Simulation summary

HSE06@PBE run on antifluorite K₂Se, (111) surface, 17.2 Å thick film finished: E_vac − E_CBM = 1.06 eV
LDA run on TlGaTe₂ in I4/mcm, (100) surface, 12.5 Å thick film finished: E_vac − E_CBM = 4.92 eV
WC run on Cs2ZrI6 in Fm-3m, (111) surface, 13.3 Å film finished: E_vac − E_CBM = 3.77 eV
PBEsol run on PbSnCl₄, 2D slab finished: E_vac − E_CBM = 4.47 eV
PBE run on TiSiC2 in P3m1, (11-20) surface, 9.7 Å film finished: E_vac − E_CBM = 3.29 eV
PW91 run on SC16 GaAs, (001) surface, 10.6 Å thick film finished: E_vac − E_CBM = 4.21 eV [expt.: GaAs (F-43m): electron affinity 4.07 eV (300 K)]
HSE06@PBE run on Cd₂HgTe₃ in I4̄m2, (100) surface, 9.4 Å thick film finished: E_vac − E_CBM = 3.96 eV
PBE run on zinc-blende InP in F-43m, (110) surface, 12.6 Å film finished: E_vac − E_CBM = 4.19 eV [expt.: electron affinity 4.4 eV ((110) face, derived from the photoelectric threshold)]
AM05 run on α-AlH₃, (112̄0) surface, 11.2 Å thick film finished: E_vac − E_CBM = 4.87 eV
PBE run on thortveitite-type Cd₂V₂O₇, (110) surface, 16.6 Å thick film finished: E_vac − E_CBM = 4.63 eV
PBEsol run on cuprite Cu₂O, (111) surface, 9.7 Å thick film finished: E_vac − E_CBM = 4.28 eV [expt.: Cu2O (cuprite, Pn-3m): electron affinity 3.1 eV (300 K, approximate)]
r2SCAN+rVV10 run on SnBiSbTe4 in R3m, sheet, 2 layers (remark: doubtful) finished: E_vac − E_CBM = 4.26 eV
PBE+D3 run on InGaSe2 in Cm, sheet, 2 layers (remark: doubtful) finished: E_vac − E_CBM = 4.32 eV
PBE run on BaSrZr₂O₆ in I4̄2m, (100) surface, 11.8 Å thick film finished: E_vac − E_CBM = 2.22 eV
PBEsol+D3(BJ) run on CaF2, (010) film, about 7 Å thick finished: E_vac − E_CBM = 1.21 eV
PBEsol run on wurtzite InSb, (112̄0) surface, 9.2 Å thick film finished: E_vac − E_CBM = 3.79 eV [expt.: InSb (F-43m): electron affinity 4.59 eV]